First-principles data

## monoclinic Zn2F3I (Cm)
HSE06+BSE results
E_B of the lowest-lying direct exciton: 1.116 eV
lowest dipole-allowed exciton energy: 3.217 eV
index of refraction at 589 nm (excitons included): 1.776

## monoclinic Sb4O2S2TeSe (Cm)
BEEF-vdW results
CBM effective mass: 0.40 m0

## orthorhombic ScInN2 (Pmmn)
DFT-r2SCAN results
remark: doubtful
CBM effective mass: 0.75 m0

## monoclinic Y2BiSbSe6 (Pm), on the lattice of Y2BiSbS6
DFT-r2SCAN results
remark: without LO-TO splitting
highest Γ-point phonon frequency: 234 cm⁻¹

## cubic NbCoNiAl (F-43m), -1% uniaxial strain along [111]
WC results
net magnetization: 0.16 μ_B/atom

## hexagonal BaRh3B2 (P6/mmm), +2% biaxial strain in the (0001) plane, other dimensions held
DFT-r2SCAN results
DOS near E_F (about ±0.2 eV): 0.281 states/eV per atom
strain-induced change in total energy: 14.72 meV per atom
mean biaxial stress (tension positive): 8.062 GPa

## Y3NbRu4 (P4/mmm)
PBEsol+DMFT results
computed E_g: 0.00 eV

## rhombohedral ZnO (R3m), +1.5% uniaxial strain along [0001]
DFT-PBEsol results
remark: without LO-TO splitting
highest Γ-point phonon frequency: 540 cm⁻¹
lab value: ZnO (P63mc): highest zone-centre phonon 552 cm⁻¹ (the silent B1 mode, at 10 K, by inelastic neutron scattering, on a single crystal)

## triclinic Si2Sb2TeSe5 (P1), at 3 GPa
r²SCAN+D3(BJ) results
remark: without LO-TO splitting
highest Γ-point phonon frequency: 545 cm⁻¹

## monoclinic AlPS3 (C2/m)
r²SCAN+D3(BJ) results
volume: 22.2 Å^3/atom

## VRuGa (I4mm)
DFT-PBEsol results
remark: without LO-TO splitting
highest Γ-point phonon frequency: 332 cm⁻¹

## trigonal NaLiBe2Sb2 (P-3m1), +1.2% uniaxial strain along [11-20]
DFT-HSE06 results
computed lowest direct band-gap energy E_dir: 2.186 eV
strain-induced change in total energy: 1.048 meV per atom
σ (uniaxial, tension positive): 1.383 GPa

## trigonal Mg2LaAs2 (P-3m1)
DFT-HSE06 results
remark: without LO-TO splitting
highest Γ-point phonon frequency: 276 cm⁻¹

## monoclinic Zr2HfNbSe8 (C2/m), -1% biaxial strain in the (100) plane
rVV10 results
minimum optical phonon frequency ω_min at the Γ point (imaginary modes negative): 59.90 cm⁻¹

## TiCoCuGa (F-43m), at 4 GPa
LAK results
computed E_g: 0.00 eV

## Co3Ag2Sn (C2/m)
DFT-r2SCAN results
isotropic aggregate V_P: 4.261 km s⁻¹
speed of sound (shear waves, polycrystal): 2.093 km s⁻¹
θ_D from the mean sound velocity: 283.5 K